Computed values

PBE run on YScGaN3 [P3m1], -1.5% biaxial strain in the (0001) plane finished: calculated smallest direct gap = 1.749 eV
HSE06 run on wurtzite SiGe [P63mc], -4.5% uniaxial strain along [11-20], other dimensions held finished: calculated smallest direct gap = 1.075 eV
PBE0@PBE run on ordered GeS0.125Se0.875 [No. 6] finished: calculated smallest direct gap = 1.837 eV
PBE run on cubic perovskite YAlO3 [Pm-3m] finished: calculated smallest direct gap = 3.486 eV
HSE06@PBE run on Bi1 Li1 O6 W1 [No. 74], constrained to the LiSbWO6 lattice finished: calculated smallest direct gap = 3.296 eV
PBE+D3 run on ordered Mg0.625Zn0.375O [No. 160], -2.25% biaxial strain in (0001), no Poisson relaxation finished: calculated smallest direct gap = 2.787 eV
GW (G0W0@PBE) run on Hf1 O4 Si1 [No. 216] finished: calculated smallest direct gap = 6.932 eV
HSE03 run on Al1 As3 In2 [No. 119] finished: calculated smallest direct gap = 0.707 eV
PBEsol run on Ba2 Br1 Cu1 O2 [No. 166], constrained to the Sr2CuO2Br lattice finished: calculated smallest direct gap = 2.230 eV
PBE+D4 run on ordered Mg0.25Zn0.75O [No. 160] finished: calculated smallest direct gap = 1.078 eV; vs experimental value: Mg0.25Zn0.75O (alloy, wurtzite, P63mc): band gap = 3.8 eV (film, 300 K, optical absorption)
PBE run on ordered AlP0.25As0.75 [No. 38] finished: calculated smallest direct gap = 1.416 eV
HSE06@PBE run on ordered Sn0.5Ge0.5O2 [No. 119] finished: calculated smallest direct gap = 3.198 eV
r2SCAN run on I6 Li1 Sb1 Tl2 [No. 225] finished: calculated smallest direct gap = 2.413 eV
HSE06@PBE run on CaCl2-type CaBr2 [No. 58] finished: calculated smallest direct gap = 5.966 eV
PBE0@PBE run on Pt2 S3 Se3 Sn1 [No. 156], +1.5% [11-20] uniaxial strain, lateral dimensions fixed finished: calculated smallest direct gap = 1.979 eV
LDA run on 2H-MoTe2 finished: calculated smallest direct gap = 1.016 eV; vs experimental value: smallest direct gap = 1.03 eV (room-temperature photoluminescence)
GLLB-SC run on Cd2 Hg1 Mg1 Se4 [No. 25], +1.5% axial strain in the [010] direction finished: calculated smallest direct gap = 1.284 eV
LDA run on ordered MoS1.5Se0.5 [No. 12] finished: calculated smallest direct gap = 1.396 eV
LDA run on wurtzite AlAs [No. 186] finished: calculated smallest direct gap = 1.703 eV; vs experimental value: AlAs (F-43m): smallest direct gap = 3.02 eV
HSEsol run on Al3 As2 N1 [No. 119] finished: calculated smallest direct gap = 0.968 eV
GLLB-SC run on PbSi3C4 [Amm2] finished: calculated smallest direct gap = 1.943 eV
r2SCAN run on Al1 In1 O3 [No. 161] finished: calculated smallest direct gap = 3.098 eV
GW (G0W0@PBE) run on N2 Si1 Zn1 [No. 160], (0001) in-plane biaxial strain of +1.6% finished: calculated smallest direct gap = 1.563 eV
AM05 run on Al2 F9 Ga1 [No. 123], -1.5% axial strain in the [110] direction finished: calculated smallest direct gap = 5.848 eV